According to PBEsol, a substitutional Nb impurity at the Cr site (Nb$_{\mathrm{Cr}}$) in HfCr$_{3}$N$_{4}$ (space group Pm$\bar{3}$m, #221) (1 out of 12) (remark: not the ground state; doubtful) has a DOS within ~0.4 eV of E$_{F}$ of 0.404 states/eV per atom and a total spin moment m$_{s}$ of the cell of 30.2 μ_B.

According to PBE, a neutral vacancy on the B sublattice (V$_{\mathrm{B}}$) (site 1 of 4) in WCrB$_{8}$ (space group C2/m, #12) (30-atom host supercell) has an average outward breathing displacement of the defect's nearest neighbours of 0.042 Å and a max. displacement of host atoms of 0.086 Å.

According to AM05, a substitutional In impurity at the Si site (In$_{\mathrm{Si}}$) (site 2 of 2) in LaSi$_{2}$TaO$_{8}$ (space group I$\bar{4}$m2, #119) (1 out of 6) has a total spin moment m$_{s}$ of the cell of 1 μ_B and a maximum spin magnetic moment on a single atom of 0.196 μ_B.

According to rVV10, HfZrSe2Te2 (space group P2/m) has a ΔH$_{f}$ of -1.0 eV per atom.

According to HSE03, ordered GaP$_{0.25}$As$_{0.75}$ (space group R3m, #160) has a calculated direct band gap of 1.132 eV. Measurements on GaP0.25As0.75 (alloy, F-43m) find a band gap of 1.72 eV (film, photoluminescence).

According to LDA, the (100) face of ordered Ta$_{0.5}$Nb$_{0.5}$Sb (space group Imm2, #44) (5.5 Å thick) has a DOS(E$_{F}$) of 0.941 states/eV per atom.

At the SevenNet-0 (machine-learned potential) level, a substitutional Ru impurity at the Fe site (Ru$_{\mathrm{Fe}}$) in FeCo$_{3}$B$_{2}$ (space group Fmm2, #42) (1 out of 6) shows an energy of substitution of 0.6 eV.

According to PBEsol, a substitutional C impurity at the N site (C$_{\mathrm{N}}$) (next to 4 Cr and 2 Ti) in ordered Zr$_{0.5}$Ti$_{1.5}$CrN$_{3}$ (space group P2/m, #10) (8.33% C substitution) has an a-axis lattice constant of 5.211 Å, a cell parameter along the b axis of 3.016 Å, a c lattice constant of 7.252 Å, a ⟨d⟩ from the doped site to its 6 NNs of 2.104 Å and a relative change in volume per atom of 0.420 %.

According to LDA, I substituting for Se in ZrSSe (space group P3m1) (1 in 9) has a calculated maximum gap around the Fermi energy of 0.391 eV and a calculated gap between the highest occupied and lowest unoccupied levels of 0.000 eV. As measured, ZrSSe (P-3m1) has a band gap of 1.46 eV (single crystal, n-type, approximate).

At the rev-vdW-DF2 level, Bi$_{3}$SbTe$_{6}$ (space group Cm, #8) shows a volume per atom of 34 Å^3/atom.

According to HSE06@PBE, ordered Sn$_{0.25}$Si$_{0.75}$ (space group Pmn2$_{1}$, #31) has a calculated band gap E$_{g}$ of 0.7 eV.

According to PBE, Sr$_{2}$RuPbO$_{6}$ (space group C2/m, #12) (remark: doubtful) has a maximum spin magnetic moment on a single atom of 1.031 μ_B.

At the PBE level, ordered SrHf$_{0.5}$Zr$_{0.5}$O$_{3}$ (space group I4/m, #87) shows a calculated direct band gap of 3.929 eV.

At the PBEsol level, a substitutional Ni impurity at the Cu site (Ni$_{\mathrm{Cu}}$) in Au$_{3}$Cu (space group Pm$\bar{3}$m, #221) (1 out of 8) shows an energy of substitution of 0.4 eV.

According to PBE, the (100) face of Fe$_{2}$ZrSi$_{2}$ (space group I4/mmm, #139) (3.8 Å thick) (remark: doubtful) has a workfunction of 4.6 eV.

At the r2SCAN+rVV10 level, a sheet of HfZrN2I2 (space group R3m) (2 layers) (remark: doubtful) shows a VBM depth below vacuum of 5.2 eV.

At the PBE level, the (11$\bar{2}$0) face of HfZrCN (space group R3m, #160) (6.5 Å thick) shows a DOS within ~0.2 eV of E$_{F}$ of 0.469 states/eV per atom.

According to vdW-DF-cx, a free-standing 2D crystal of InTaS$_{2}$Se$_{2}$ (space group Pm, #6) (3 layers thick) (remark: doubtful) has a VBM depth below vacuum of 5.8 eV.

At the PBEsol level, a neutral Ta interstitial (Ta$_{\mathrm{i}}$) in ordered Ta$_{0.5}$Nb$_{0.5}$C (space group P$\bar{6}$m2, #187) (32-atom host supercell) shows a max. displacement of host atoms of 0.172 Å.

At the r2SCAN+D3(BJ) level, SiSe2 (space group Ibam) shows a calculated maximum gap around the Fermi energy of 1.778 eV and a calculated gap between the highest occupied and lowest unoccupied levels of 1.778 eV. In experiments on SiSe2 (phase not stated), the band gap is 2.4 eV.

At the PBE level, the (001) face of B20 ruthenium monosilicide (7.1 Å thick) shows a workfunction of 4.7 eV.

At the PBE+D3 level, the (010) face of bismuth trifluoride (space group Pnma, #62) (3.6 Å thick) (remark: doubtful: it includes the strain energy of another functional's geometry) shows a surface energy of 0.5 J/m^2.

According to PBE+D2, a substitutional Mg impurity at the Na site (Mg$_{\mathrm{Na}}$) in NaScO$_{2}$ (space group R$\bar{3}$m, #166) (+4.5% (0001) epitaxial strain, dopant fraction 1/7) (remark: doubtful: it includes the strain energy of another functional's geometry) has an energy of substitution of 1.4 eV.

According to MACE-MPA-0 (machine-learned potential), Cu substituting for Ni in CoNiSi4 (space group P4/mmm) (1 in 4) has an energy of substitution of 2.0 eV.

According to RPBE, a substitutional Pb impurity at the Al site (Pb$_{\mathrm{Al}}$) in manganese aluminum boride MAB phase (10% Pb substitution) has a DOS within ~0.4 eV of E$_{F}$ of 0.564 states/eV per atom, a spin polarization P close to the Fermi level of 15.19 %, a total spin moment m$_{s}$ of the cell of 8.268 μ_B and a maximum spin magnetic moment on a single atom of 0.580 μ_B.

According to PBEsol, ordered Zr$_{0.5}$Ti$_{0.5}$Si$_{2}$ (space group C2/m, #12) has a volume per atom of 15 Å^3/atom.

According to LDA+SOC, a free-standing 2D crystal of TiSbSe$_{2}$Te$_{2}$ (space group Pm, #6) (1 monolayer) (remark: doubtful) has a workfunction of 5.4 eV.

According to PBE, a neutral C interstitial in MoN (space group P63/mmc) (under -1% of biaxial strain in the (0001) plane, 32-atom cell) has a DOS within ~0.4 eV of E$_{F}$ of 0.385 states/eV per atom.

At the MACE-MPA-0 (machine-learned potential) level, the (001) face of karrooite (magnesium dititanate) (15.0 Å thick) shows a surface energy of 1.1 J/m^2.

At the vdW-DF-C09 level, a free-standing 2D crystal of rhombohedral germanium selenide (1 monolayer) shows a calculated direct band gap of 2.640 eV. In experiments on GeSe (Pnma), the smallest direct gap is 1.52 eV (nanostructure, 4 layers, diffuse reflectance).

At the PBE+D3(BJ) level, MgZn$_{2}$Si$_{2}$GeP$_{6}$ (space group Cm, #8) (remark: doubtful: it includes the strain energy of another functional's geometry) shows a mixing energy relative to Mg$_{3}$Si$_{2}$GeP$_{6}$ and Zn$_{3}$Si$_{2}$GeP$_{6}$ in the P31m structure of 4.812 meV atom⁻¹.

At the WC level, a free-standing 2D crystal of ordered TaMo$_{0.5}$W$_{0.5}$S$_{4}$ (remark: doubtful: it includes the strain energy of another functional's geometry) shows a ΔH$_{f}$ of -1.0 eV per atom.